First-principles data

With r2SCAN, we obtain for a neutral Sn vacancy (site 2 of 2) in PdAgCu4Sn2 (Pm) (32-atom cell) a mean radial shift ⟨Δr⟩ of the defect's first neighbours (negative if inward) of -0.072 angstrom and a largest atomic shift in the host crystal of 0.211 angstrom.
With HISS+SOC, we obtain for the (1 1 0) facet of TaN (I41md, no. 109) (film thickness 17.4 Å) a calculated band-gap energy of 0.7 eV. When bulk TaN (ε, hexagonal B35) is measured, the band gap is 0 eV (a metal, no gap).
Calculations on Mn on the Mo site (15-fold site) in Ni3Mo4 (Cmmm, no. 65) (1 in every 16 substituted) with PBEsol yield a substitution energy of 0.3 eV.
With PBEsol, we obtain for W on the Bi site in Bi2Ge3O9 (P63/m, no. 176) (1 in every 4 substituted) a substitution energy of 2.7 eV.
With PBEsol, we obtain for hexagonal TbH3O3 (P63/m, no. 176) a volume of 9 Å³ per atom. Experiment gives it a volume of 8.86 Å³/atom (diffraction).
With LDA, we obtain for a neutral Ge-on-Si antisite (next to 3 Ge and 1 Sn) in Si2GeSn (P1) (32-atom cell, from the pure elements) (remark: doubtful: it includes the strain energy of another functional's geometry) a ΔE_f of -0.2 eV.
Calculations on a (100) surface slab of Rh3Ru (roughly 8 Å in thickness, outermost Ru sites occupied by Co) with r2SCAN yield a density of states within about 0.2 eV of the Fermi energy of 1.351 states/eV per atom, a spin polarisation of the electronic states near the Fermi level of -8.50 % and a maximum local spin moment of 2.248 μ_B.
With evGW0@r²SCAN, we obtain for Ge on the Si site in wurtz-stannite ZnCu2SiS4 (1 in every 4 substituted) a calculated largest energy gap near the Fermi level of 2.055 eV and a calculated occupied-unoccupied gap of 2.055 eV. In the lab, undoped ZnCu2SiS4 (orthorhombic, wurtzite-derived, Pmn21) shows a band gap of 3.25 eV.
Calculations on Mo2V3 (R-3m, no. 166) with LDA (remark: doubtful: it includes the strain energy of another functional's geometry) yield a ΔE_f of -0.1 eV atom⁻¹.
Calculations on a neutral Pt vacancy in GaPt2Mg (P63/mmc, no. 194) (supercell size: 32 atoms) with OFR2 yield a density of states within about 0.4 eV of the Fermi energy of 0.375 states/eV per atom.
With PBEsol, we obtain for the (110) surface of MgRuNiAl (F-43m) (12.6 Å film) a WF of 4.4 eV.
Calculations on a neutral Ni vacancy (next to 4 Fe and 8 Ni) in FeNi6Zn (P4/mmm) (32-atom cell) with r2SCAN yield a density of states within about 0.4 eV of the Fermi energy of 0.669 states/eV per atom, a spin polarisation of the electronic states near the Fermi level of -50.16 %, a M_tot per cell of 24.51 μ_B and a maximum local spin moment of 3.094 μ_B.
Calculations on a neutral Co vacancy in GaCoSc2 (Fm-3m, no. 225) (32-atom host supercell, chemical potentials taken from the elemental phases) with HSE06 (remark: not the ground state; doubtful: it includes the strain energy of another functional's geometry) yield a ΔE_f of 1.6 eV.
With HSE06, we obtain for P on the Si site (site 7 of 10) in Sn2Si5 (P1, no. 1) (1 in every 20 substituted) a density of states within about 0.4 eV of the Fermi energy of 0.159 states/eV per atom.
With PBEsol, we obtain for Cu substituting for Ga in zinc-blende GaAs (F-43m) (1 in 16) (remark: doubtful: the moment doesn't fit the electron count, so bands are partly filled on this k-mesh) a calculated largest energy gap near the Fermi level of 0.312 eV and a calculated occupied-unoccupied gap of 0.000 eV. When undoped GaAs (zincblende, F-43m) is measured, the band gap is 1.42 eV (297 K, earlier measurement quoted from literature).
Calculations on Ge substituting for Si (next to 9 Ir and 1 Ni) in Ir3NiSi2 (Pmc21) (1 in 8) with r²SCAN+rVV10+SOC yield a density of states within about 0.4 eV of the Fermi energy of 0.555 states/eV per atom.